Computed values

formula & symmetry & case & experiment & theory & remark & result \\
\hline
NiPd & R$\bar{3}$m, No. 166 & (11$\bar{2}$0) slab, 7.9 Å thick layer & - & LDA & - & surface energy γ 2.32 J/m^2 \\
GaAlNAs & R3m, No. 160 & Fe$_{\mathrm{Ga}}$, substituted fraction x = 1/7 & - & PET-OMat-S (machine-learned potential) & - & substitution energy -0.53 eV \\
Mg2Zn4S3Te3 & Cm & (010) surface, 18.5 Å film & - & PBEsol & - & electron affinity (EA) 3.92 eV \\
VMn$_2$Al & Fm$\bar{3}$m, No. 225 & - & ordered moment = 1.5 μB (for Mn, give or take 0.3, by neutron diffraction) & WC & doubtful & density of states within about 0.4 eV of the Fermi energy 0.838 states/eV per atom; electron spin polarization in an energy window around E$_F$ -59.00 %; maximum local spin moment 1.679 μ_B \\
CoRhAl$_2$ & P4/mmm, No. 123 & (1 1 0) slab, 4.2 Å thick layer & - & r2SCAN+rVV10 & doubtful & net magnetic moment μ 0.36 μ_B/atom \\
wurtzite gallium(III) phosphide & - & - & GaP (P63mc): band gap = 2.19 eV (nanostructure, film, 10 K, photoluminescence excitation) & PBE0@PBE & - & computed minimum vertical band gap 2.695 eV \\
rutile vanadium dioxide & P4$_2$/mnm, No. 136 & (1 0 0) slab, 9.1 Å thick layer & - & LDA & - & surface energy γ 1.01 J/m^2 \\
C & R-3m & sheet, 3 layers & C (graphene, P63/mmc): work function = 4.6 eV (monolayer) & rev-vdW-DF2 & - & work function 4.44 eV \\